Simulation summary

Q: What does LDA give for S in Cmme (at 1.5 GPa) (remark: without LO-TO splitting)?
A: The highest Γ-point phonon frequency is 729 1/cm.
Measurements on S (orthorhombic S8, Fddd) at ambient pressure find a highest zone-centre phonon of 470 cm⁻¹ (powder, Raman).